Task: estimate the PBEsol result for HfMoTiN3 [Imm2].
Answer: average volume per atom 10.2 Å3/atom

Task: estimate the PET-OMAD-S (machine-learned potential) result for ZrTiSe4 [P-4m2].
Answer: average volume per atom 22.0 Å3/atom
Measurements on ZrTiSe4 (P2/m) find a volume of 23.13 Å³/atom (diffraction).

Task: estimate the PBEsol result for HgBeS2 [P3m1].
Answer: average volume per atom 19.2 Å3/atom

Q: What does CHGNet 0.3.0 (machine-learned potential) give for LaCu4Ni [Cmmm]?
A: The average volume per atom is 15.3 Å3/atom.

Task: estimate the PBEsol result for InAlPAs [Pmm2].
Answer: average volume per atom 24.0 Å3/atom

Task: estimate the PBE result for NbRu [P-6m2].
Answer: average volume per atom 16.1 Å3/atom
In experiments on NbRu (P4/mmm), the volume is 15.21 Å³/atom (diffraction).

Task: estimate the PBE result for CoAuCu2Sn4 [P3m1] (at 1.5 GPa).
Answer: average volume per atom 19.3 Å3/atom

Q: What does rev-vdW-DF2 give for tin carbide (SnC) [Imm2]?
A: The average volume per atom is 17.9 Å3/atom.